With DFT-PBEsol, we obtain for In$_{2}$Ga$_{2}$AsSb$_{3}$ (Cm) ((001) biaxial strain, ε$_{∥}$ = +1.5%, ε$_{⊥}$ = 0) a computed band gap of 0.00 eV.
With SCAN, we obtain for HfSnTe4 (hafnium tin telluride) (I-4, no. 82) a computed band gap of 0.44 eV.
Calculations on Ge5SnN8 (I-4) with HSE06@PBE yield a computed band gap of 2.73 eV.
With rev-vdW-DF2, we obtain for Ge$_{4}$SnC$_{3}$ (P3m1) a computed band gap of 0.00 eV.
Calculations on sodium metaniobate (R3c) ((0001) biaxial strain, ε$_{∥}$ = +2.4%, ε$_{⊥}$ = 0) with WC yield a computed band gap of 2.26 eV. Experiment gives unstrained NaNbO3 (Pbcm) a band gap of 3.48 eV.
Calculations on β-MoSi2 (P6222) (+3.6% biaxial strain in the (0001) plane, other dimensions held) with DFT-PBEsol (remark: doubtful: the gap is so narrow that the bands may be crossed or inverted) yield a computed band gap of 0.06 eV.
Calculations on MgCdTe$_{2}$ (P3m1) (under an applied pressure of 2 GPa) with optB88-vdW yield a computed band gap of 1.46 eV.
Calculations on Ga$_{5}$P$_{4}$As (R3m) (+1.5% shear deformation between [0001] and [1-100]) with DFT-PBE yield a computed band gap of 1.09 eV. As measured, unstrained GaP0.8As0.2 (alloy, F-43m) has a band gap of 2.06 eV (polycrystal, indirect, photovoltaic and luminescence).
Calculations on ScNi2 (Fd-3m) with PBE+rVV10L yield a computed band gap of 0.00 eV.
With DFT-PBE, we obtain for a 2D form of germanium(II) selenide (uniaxial strain of +2% in the sheet plane, transverse to the shortest primitive vector, no Poisson relaxation) a computed band gap of 0.95 eV.
Calculations on YSc$_{2}$Ga$_{2}$N$_{5}$ (R-3m) with DFT-PBE yield a computed band gap of 1.00 eV.
Calculations on W$_{4}$MoN$_{5}$ (P-6m2) with DFT-r2SCAN yield a computed band gap of 0.00 eV.
Calculations on SnS (Imm2) (+2.4% biaxial strain in the (010) plane, other dimensions held) with LDA+SOC (remark: doubtful: the gap is so narrow that the bands may be crossed or inverted) yield a computed band gap of 0.02 eV. As measured, unstrained SnS (α, herzenbergite) has a band gap of 1.1 eV (bulk).
Calculations on a sheet of SnGeSb4S8 with HSE03 yield a computed band gap of 0.74 eV.
Calculations on GeSi$_{5}$N$_{8}$ (Pm) (uniaxial strain ∥ [001]: -2.25%, transverse dimensions constant) with DFT-PBE yield a computed band gap of 4.02 eV.
Calculations on cubic strontium molybdenum trioxide (under an applied pressure of 2 GPa) with DFT-PBE yield a computed band gap of 0.00 eV.
Calculations on silver tantalate (Pm-3m) with HSE06@PBE yield a computed band gap of 3.37 eV.
Calculations on InAlO$_{3}$ (R-3) with HSEsol yield a computed band gap of 4.20 eV.
Calculations on NaBr2F (P4/mmm) (at 1.5 GPa) with DFT-PBE yield a computed band gap of 0.36 eV.
With HSE03, we obtain for Zn$_{4}$GeSiO$_{8}$ (I-4) (uniaxial strain ∥ [110]: +2%) a computed band gap of 3.76 eV.
With DFT-r2SCAN, we obtain for SnC$_{7}$ (Pmm2) (under an applied pressure of 2 GPa) a computed band gap of 0.00 eV.
Calculations on Cd$_{2}$STe (R3m) with WC yield a computed band gap of 0.00 eV.
With GW (G₀W₀@PBE), we obtain for CuPt-ordered Ga$_{2}$PAs (R3m) (uniaxial strain ∥ [11-20]: +1.5%) a computed band gap of 1.41 eV. When unstrained Ga2PAs (alloy, F-43m) is measured, the band gap is 2.0 eV (300 K).
Calculations on carborundum (P3m1) with HSE06@PBE yield a computed band gap of 2.66 eV. In experiments on SiC (4H, P63mc), the band gap is 3.26 eV (indirect).